Computed values

| formula | space group | case | method | remark | highest-frequency Γ mode without LO–TO splitting [cm-1] | expt. |
|---|---|---|---|---|---|---|
| zinc oxide | P3m1, No. 156 | - | PET-OMat-S (machine-learned potential) | without LO-TO splitting | 520 | ZnO (P63mc): highest zone-centre phonon 551.7 cm⁻¹ (single crystal, 10 K, inelastic neutron scattering) |
| Zr$_3$S$_2$Se$_4$ | R3, No. 146 | under uniaxial strain of -1% in the [0001] direction | rVV10 | without LO-TO splitting | 289 | - |
| PbZn$_3$Se$_2$Te$_2$ | Cm, No. 8 | - | PBEsol | without LO-TO splitting | 219 | - |
| BaHOBr | P6$_3$mc, No. 186 | - | HSE06 | without LO-TO splitting | 3802 | - |
| Ti$_2$Ru$_3$PtAl$_2$ | P4/mmm, No. 123 | - | PET-OMAD-S (machine-learned potential) | without LO-TO splitting | 403 | - |
| Ca$_2$LaCu | P4mm, No. 99 | - | PET-OMat-S (machine-learned potential) | without LO-TO splitting | 153 | - |
| ZnAt$_2$ | P$\bar{3}$m1, No. 164 | - | BEEF-vdW | without LO-TO splitting | 136 | - |
| GaAl$_3$PN$_3$ | Pm, No. 6 | - | PBEsol | without LO-TO splitting | 685 | - |
| 2H-tantalum diselenide | - | - | r2SCAN+D3(BJ) | without LO-TO splitting | 267 | - |
| AgCuAl$_2$Te$_4$ | I$\bar{4}$, No. 82 | +3% equibiaxial strain in (100) | r²SCAN | without LO-TO splitting | 312 | - |
| HfSnO4 | I41/amd | - | WC | without LO-TO splitting | 828 | - |
| LaCu2Ga3 | P6/mmm | -0.8% biaxial strain in the (10-10) plane | PET-OMat-S (machine-learned potential) | without LO-TO splitting | 233 | - |
| cupric oxide | P4$_2$/mmc, No. 131 | under uniaxial strain of -2.4% in the [100] direction | PET-MAD-S 1.6 (machine-learned potential) | without LO-TO splitting | 542 | unstrained CuO (monoclinic tenorite, C2/c): highest zone-centre phonon 633.5 cm⁻¹ (powder, in situ Raman) |
| B$_6$Sb$_5$P | P31m, No. 157 | applied [11$\bar{2}$0]–[0001] shear of +4.5% | PBEsol | without LO-TO splitting | 701 | - |
| TaPd$_2$Al | P4/mmm, No. 123 | (001) in-plane biaxial strain of +2%, no out-of-plane cell relaxation | HSE06 | without LO-TO splitting | 262 | - |
| WRu4Al3 | I4/mmm | - | PBEsol | without LO-TO splitting | 374 | - |